How well do first-principles methods describe Ta4S9Br8 (I4mm)?

Volume. Calculations give 27.01 Å³/atom with r2SCAN+rVV10. Experiment gives 27.03 Å³/atom (295 K, diffraction).